Formula, Space group, Functional, Cell volume per atom [Å³ per atom], experiment
yttrium platinum silicide Y2Pt3Si, "Pmmn, no. 59", DFT-r2SCAN, 19.8, -
Mn2CrTi2N5, R3m, r2SCAN+rVV10, 10.2, -
GeI4, I-43m, r2SCAN+rVV10, 49.3, GeI4 (Pa-3): volume 42.02 Å³/atom (diffraction)
AgVCl6, P42/m, r2SCAN+rVV10, 23.0, -
α-lithium aluminum hexahydride, -, DFT-PBE, 8.8, volume 8.94 Å³/atom (diffraction)
cesium hexafluorostannate, "P-3m1, no. 164", DFT-r2SCAN, 19.2, -
Cu3SbSe3, "R-3, no. 148", DFT-r2SCAN, 21.7, Cu3SbSe3 (Pnma): volume 20.70 Å³/atom (diffraction)
lithium magnesium chromium fluoride LiMgCrF6, "P42nm, no. 102", r2SCAN+U, 10.6, -
calcium vanadium chloride Ca2VCl6, "R-3, no. 148", DFT-PBE, 30.0, -
barium hafnium rhenium oxide Ba3HfRe2O9, "P4/mmm, no. 123", DFT-r2SCAN, 13.8, -
Ba2YInTe5, Cmc21, DFT-PBE, 37.3, "volume 35.49 Å³/atom (153 K, diffraction)"
cesium gold tantalum sulfide Cs2AuTaS4, "C2, no. 5", r2SCAN+rVV10, 31.5, -
strontium iron iridium oxide Sr4FeIrO8, "Cmmm, no. 65", DFT-r2SCAN, 13.8, -
intermetallic Y2Co7, "R-3m, no. 166", DFT-r2SCAN, 14.4, -
F13Sb4Tl, "I-4, no. 82", DFT-r2SCAN, 16.7, "volume 16.99 Å³/atom (295 K, diffraction)"
lithium chromium manganese phosphide Li4CrMn2P3, "P4/nmm, no. 129", DFT-r2SCAN, 15.0, -
Li2PdF6, Pnnm, r2SCAN+rVV10, 10.4, Li2PdF6 (P21/c): volume 10.73 Å³/atom (diffraction)
lithium gallium silicide Li6GaSi, "Cm, no. 8", DFT-r2SCAN, 15.3, -
lithium nickel cobalt oxide Li2Ni3CoO8, "P-1, no. 2", r2SCAN+U, 9.5, -
intermetallic Nb2Fe4Co7, "R-3m, no. 166", DFT-PBE, 12.2, -
BrGaS, "Pca21, no. 29", DFT-PBE, 31.4, -
intermetallic Yb5Pb3, "P63/mcm, no. 193", DFT-r2SCAN, 31.2, volume 32.61 Å³/atom (diffraction)
lutetium gallium oxide LuGaO3, "P63/mmc, no. 194", DFT-HSE06, 12.0, -
AgF9Xe, "I4/m, no. 87", r2SCAN+D4, 14.2, -